Computed values

- Cs3MnAs2 (cesium manganese arsenide) (Ibam): r2SCAN+rVV10 mean atomic volume 37.4 A^3/atom
- manganese telluride (P4/nmm): r2SCAN+rVV10 bulk modulus B 19 GPa; vs observed: MnTe (P63/mmc): bulk modulus 54 GPa
- MgRh2Tl (I4/mmm): r2SCAN ΔE_f -0.29 eV atom⁻¹
- YCoSi2 (Cmcm): PBEsol density ρ 5.44 g/cm3, density of states at the Fermi level 0.31 per eV per atom
- HfOsB (hafnium osmium boride) (P-62m): r2SCAN mean atomic volume 13.1 A^3/atom
- reidite (ZrSiO4) (I41/a): HSE06 theoretical energy band gap 5.98 eV; vs observed: ZrSiO4 (phase not stated): band gap 6.5 eV
- Cs-Ba-Bi compound CsBaBi (Pnma): r2SCAN+rVV10 density ρ 5.38 g/cm3, formation energy with respect to competing phases -40 meV per atom, cohesive energy per atom 2.78 eV atom⁻¹
- Lu-Y-Mn compound LuYMn4 (F-43m): r2SCAN maximum magnetic moment on an individual atom 3.82 Bohr magnetons, net magnetization 0.00 T, magnitude of the spin polarization at the Fermi level 0.0 %, FM stabilisation energy against the most favourable competing order -278 meV per magnetic atom
- KTlO (C2/m): r2SCAN+rVV10 mean atomic volume 22.7 A^3/atom; vs observed: volume 23.41 Å³/atom (diffraction)
- KS5SiTa (P-1): r2SCAN+rVV10 ΔE_f -1.13 eV atom⁻¹
- LiMgFeF6 (Cmm2): r2SCAN+U maximum magnetic moment on an individual atom 4.09 Bohr magnetons, net magnetization 0.00 T, FM stabilisation energy against the most favourable competing order -3 meV per magnetic atom
- Li7NO2 (R3m): HSE06 theoretical lowest direct bandgap 4.18 eV, density ρ 1.89 g/cm3, formation energy with respect to competing phases 129 meV per atom
- SrMnSb2 (Pnma): PBE ΔE_f -0.50 eV atom⁻¹
- Rh3Sn (P4/mmm): PBE ΔE_f -0.26 eV atom⁻¹
- Hf2Ta2TeSe (Pmma): PBE density ρ 10.75 g/cm3, formation energy with respect to competing phases 18 meV per atom, cohesive energy per atom 6.28 eV atom⁻¹, density of states at the Fermi level 0.70 per eV per atom
- ZrSnF6 (R-3): r2SCAN+U, of the electrons alone refractive index n 1.539, birefringence 0.008